DFT results

orthorhombic Y2OsNiGe4 [Amm2] by PBEsol -> enthalpy of formation -0.60 eV per atom
Pb6S2SeTe3 [Pmmm], +0.75% biaxial strain in the (001) plane by HSE06 -> a-axis length 4.484 Å, b lattice parameter 6.371 Å, c 13.30 Å, D_calc 7.734 g cm⁻³, mean nearest-neighbour distance 3.139 Å, shortest center-to-vertex distance in the Pb coordination polyhedron 3.110 Å
orthorhombic TiRuNi3Al3 [Amm2], uniaxial [100] strain of -1.6% by HSE06 -> density of states within about 0.2 eV of the Fermi energy 0.385 states/eV per atom
rhombohedral Rb2Sn2O3 [R-3m] by PBEsol (remark: doubtful) -> total (electronic + ionic) dielectric constant 10.5
tetragonal Co3Cu5 [P4/mmm] by HSE12s -> computed Eg 0.00 eV
pyrite-type SnO2 [Pa-3], +1.12% shear strain between [110] and [001] by GW (G₀W₀@r2SCAN) -> computed Eg 2.65 eV; vs experimental value: unstrained SnO2 (rutile, P42/mnm): band gap = 3.8 eV (powder, UV-vis-NIR diffuse reflectance)
tetragonal NbTaGe [I4/mmm] by MS2 (remark: doubtful: it includes the strain energy of another functional's geometry) -> enthalpy of formation -0.39 eV per atom
C2H6Se6 [P21/c] by r2SCAN+D3(BJ)+SOC -> average volume per atom 18.6 Å³ per atom
tetragonal CaTiPb2O6 [P4mm], +1.5% (001) biaxial strain, out-of-plane dimension fixed by PBEsol -> average electron effective mass 0.35 m0
rhombohedral S [R-3] by AK13 -> computed Eg 3.20 eV; vs experimental value: S (native sulfur, Fddd): band gap = 2.6 eV (approximate)
tetragonal TaWNb2Si4As4 [I4mm] by PET-OMat-S (machine-learned potential) -> elastic modulus C44 93.63 GPa, Poisson's ratio νH in the Hill approximation 0.243, longitudinal wave velocity of the polycrystalline aggregate 5.896 km s⁻¹, aggregate shear-wave velocity VS 3.435 km s⁻¹, Debye temperature from elastic constants 448.8 K
SnPb2TeO4Br2 [Amm2], -1.2% biaxial strain in the (100) plane by r2SCAN -> average electron effective mass 0.34 m0
cubic perovskite SrNbO3 by HSE06 -> enthalpy of formation -2.88 eV per atom
cubic KSbF6 [Fm-3m] by LDA (remark: doubtful) -> hole effective mass (harmonic mean over directions) 8.973 m0
UCoP2 [I4/mmm] by LDA (remark: doubtful) -> enthalpy of formation -0.85 eV per atom
monoclinic Mn13Co2 [C2/m], P = 2.5 GPa by PBEsol (remark: doubtful) -> net spin moment 0.14 μB per atom
orthorhombic MoOs3 [Pmmn], +1.5% (100) biaxial strain, out-of-plane dimension fixed by OFR2 -> density of states within about 0.2 eV of the Fermi energy 0.803 states/eV per atom
trigonal Se [P3121], +3% shear strain between [11-20] and [0001] by HSE06+BSE -> median ħω of optical transitions 3.666 eV
tetragonal Ti2ZnGa [P4/mmm] by PBEsol -> elastic modulus C13 112.9 GPa, elastic modulus C33 167.1 GPa, elastic modulus C44 116.8 GPa, Poisson's ratio νH in the Hill approximation 0.305, longitudinal wave velocity of the polycrystalline aggregate 5.638 km s⁻¹, aggregate shear-wave velocity VS 2.988 km s⁻¹
tetragonal Ca2ScAg4Ge3 [P-4m2] by HSE06 -> computed Eg 0.00 eV
hexagonal TlGaSeTe [P-6m2], -4.5% (0001) biaxial strain, out-of-plane dimension fixed by r2SCAN+D3(BJ) -> average in-plane stress (σxx + σyy)/2 (tensile > 0) -3.489 GPa
Ni2Cu4Al [R3m], -0.8% biaxial strain in the (0001) plane by HSE06 (remark: doubtful) -> spin polarization near EF -11.85 %
orthorhombic AuAgSn4 [Imma] by PBEsol -> enthalpy of formation -0.08 eV per atom
monoclinic Hf2Zr3Se4Te6 [Cm], uniaxial [100] strain of -4.5% by rev-vdW-DF2 -> average volume per atom 27.6 Å³ per atom
cubic ZrCu4Mg [F-43m] by HSE12 -> computed Eg 0.00 eV
monoclinic Ag2HgSiS3Te [Cm], -1% biaxial strain parallel to (010) by r2SCAN -> average volume per atom 24.1 Å³ per atom
AgCu3Ga3 [I4mm] by r2SCAN -> average volume per atom 14.2 Å³ per atom
orthorhombic HfIrSi [Pnma] by rSCAN -> density of states within about 0.4 eV of the Fermi energy 0.482 states/eV per atom
cubic BaLaPt4 [F-43m] by HSE06 -> computed Eg 0.00 eV
monoclinic HgSbAs [C2/m] by HSE06+D3(BJ) (remark: doubtful: it includes the strain energy of another functional's geometry) -> ΔE (vs. R3m phase) 30.85 meV/atom
orthorhombic Ge2Si7C [Imm2] by PBEsol -> enthalpy of formation 0.21 eV per atom
C6HCl2N3O6 [C2], at 1.5 GPa by LDA (remark: doubtful) -> average electron effective mass 5.07 m0